DFT results

Zr6AgP2 [P-62m] was studied in r2SCAN, where its formation energy per atom equals -0.70 eV atom⁻¹.
Cs2CaCl4 [I4/mmm] was studied in HSE06, where its calculated Eg equals 6.43 eV.
Cs2K2Cd4AsP3 [Cm] was studied in r2SCAN+D3(BJ)-ATM, where its V/N equals 30.2 Å3/atom.
NbRh [P4/mmm] (+1.6% equibiaxial strain in (100), other strain components zero) was studied in SevenNet-l3i5 (machine-learned potential), where its lowest ω_opt(Γ) (< 0 if imaginary) equals 60.00 cm^-1.
RbReCl6 [R-3] was studied in r2SCAN (remark: without LO-TO splitting), where its highest Γ-point phonon frequency equals 372 cm^-1.
Within MS-B86bl, MgHfAs2 [C2/m] is found to have a density of electronic states g(E) within roughly 0.4 eV on either side of the Fermi level of 0.184 states/eV per atom.
B19 WIr (+1.5% equibiaxial strain in (100), other strain components zero) was studied in r2SCAN, where its density of electronic states g(E) within roughly 0.2 eV on either side of the Fermi level equals 0.623 states/eV per atom, its avg. Fermi velocity vF equals 5.712 10⁵ m/s, its total energy per atom referenced to zero strain equals 16.70 meV/atom and its mean biaxial stress (tension positive) equals 11.51 GPa.
Within PBEsol, B4PAs2Sb [Pmm2] is found to have a transverse wave speed cT in a polycrystalline solid of 4.863 km s⁻¹ and a Debye temperature from elastic constants of 660.3 K.
MgGa2Ge [P4/mmm] was studied in r2SCAN (remark: doubtful: it relaxed to a cell whose proportions differ from the given one's by over 8%), where its V/N equals 18.1 Å3/atom.
Au2HgGeTe4 [I-42m] was studied in PBEsol, where its density of electronic states g(E) within roughly 0.2 eV on either side of the Fermi level equals 0.171 states/eV per atom, its VRH shear modulus G equals 14.68 GPa, its E_Hill equals 40.31 GPa, its C11 equals 66.32 GPa, its C12 equals 46.81 GPa and its C13 equals 47.73 GPa.
Within SG4, Mg2PtAuGa [C2/c] is found to have a calculated Eg of 0.00 eV.
Nb3MoRu2 [Cmmm] (+1.5% equibiaxial strain in (001), other strain components zero) was studied in PET-MAD-S 1.6 (machine-learned potential), where its lowest ω_opt(Γ) (< 0 if imaginary) equals 107.5 cm^-1.
Within PBEsol, Ca10CuAg [I4/mmm] ((110) biaxial strain, ε = +1.2%) (remark: without LO-TO splitting) is found to have a highest Γ-point phonon frequency of 181 cm^-1.
W4S3Se5 [P3m1] was studied in HSE06+D3(BJ), where its calculated Eg equals 0.82 eV.
Within HSEsol, AlBN2 [Pm] ((100) biaxial strain, ε = +1.5%) is found to have a calculated minimum direct energy gap of 4.477 eV.
MgHgZnCdTe4 [Cm] was studied in AM05, where its formation energy per atom equals -0.43 eV atom⁻¹.
When YTaO4 (C2/c) is measured, the band gap is 5.0 eV (transmittance). M-yttrium orthotantalate was studied in PBE0, where its calculated Eg equals 6.52 eV.
Within mTASK, Hg2AlGa3Se4 [Cm] is found to have an electron effective mass of 0.43 mₑ.
CsCuS [Cmcm] was studied in r2SCAN, where its V/N equals 33.8 Å3/atom.
Within PBEsol, CdZnSSe [P3m1] (remark: doubtful) is found to have a static εr of 9.9.
Mg2HgZn2Te5 [R3m] (+6.75% shear strain between [0001] and [11-20]) was studied in PBEsol, where its lowest ω_opt(Γ) (< 0 if imaginary) equals 14.24 cm^-1.
Within r2SCAN+SOC, BaPdHgIn [R3m] is found to have a V/N of 28.8 Å3/atom.
Within rMS-RPBEl, Hf2PdCu [P4/mmm] is found to have a V/N of 17.3 Å3/atom.
Sc2ZrGaC [P4/mmm] was studied in BEEF-vdW, where its formation energy per atom equals -0.66 eV atom⁻¹.
Within PBEsol, ZrAlGa2 [P4/mmm] is found to have a calculated Eg of 0.00 eV.
Au3CuCl4 [I-42m] was studied in r2SCAN, where its formation energy per atom equals -0.08 eV atom⁻¹.
ZrPd2Au [I4/mmm] (10 GPa) was studied in OFR2, where its V/N equals 15.7 Å3/atom.
Within r2SCANh, Zn3S2Te [I-4m2] (+1.2% biaxial strain in the (001) plane) is found to have a calculated minimum direct energy gap of 2.225 eV.
NiCuAl2 [P4/mmm] (in the unit cell of NiPtAl2) was studied in BEEF-vdW, where its density of electronic states g(E) within roughly 0.2 eV on either side of the Fermi level equals 0.253 states/eV per atom, its avg. Fermi velocity vF equals 9.096 10⁵ m/s and its maximum site-projected spin moment equals 0.000 μ_B.
Within vdW-DF-C09, La5YAu4Zn2 [I4mm] is found to have a density of electronic states g(E) within roughly 0.4 eV on either side of the Fermi level of 0.907 states/eV per atom.
Within HSE06, Cu2InGaS4 [I-4] (uniaxial strain ∥ [110]: -1.5%) is found to have a cell parameter along the c axis of 10.97 Å, a theoretical density of 4.542 g/cm^3, an average nearest-neighbor distance ⟨dNN⟩ of 2.325 Å, a d_min(In–first shell) of 2.466 Å, a first-shell In bond distance (max.) of 2.469 Å and an average lateral strain of 0.443 %.
TaRuNiAl [F-43m] was studied in HISS, where its avg. Fermi velocity vF equals 4.974 10⁵ m/s, its C11 equals 196.7 GPa, its C12 equals 265.2 GPa and its C44 equals 119.8 GPa.